revTPSS predicts that L10 VRh has an energy of formation of -0.4 eV per atom.
DFT (r2SCAN) predicts that Cs$_{2}$SeS$_{2}$ (space group Cmc2$_{1}$, No. 36) has a mean electron mass of 0.62 electron masses.
CHGNet 0.3.0+D3(BJ) (machine-learned potential) predicts that ordered WS$_{1.25}$Se$_{0.75}$ (space group P3m1, No. 156) (P = 0.5 GPa) (remark: without LO-TO splitting) has a top optical phonon of 428 cm⁻¹.
DFT (LDA) gives Li$_{2}$PtIn (space group F-43m, No. 216) a volume of 15 Å³ per atom.
PET-MAD-S 1.6+D3(BJ) (machine-learned potential) predicts that Sr$_{2}$LuAgF$_{8}$ (space group I4/mmm, No. 139) has an energy of formation of -3.8 eV per atom.
SCAN gives ScPt$_{2}$Sn (space group P4/mmm, No. 123) an energy of formation of -1.0 eV per atom.
GFN1-xTB (tight binding) gives Ge a volume of 24 Å³ per atom. In experiments on Ge (Fd-3m), the volume is 22.63 Å³/atom (298 K, diffraction).
PBEsol on HSE06 bands with spin–orbit coupling gives ordered Sc$_{0.5}$Al$_{0.5}$N (space group Pmmn, No. 59) an electron mobility at 300 K (mean over directions) of 199.2 cm²/(V s) and a hole mobility at 300 K (mean over directions) of 152.5 cm²/(V s).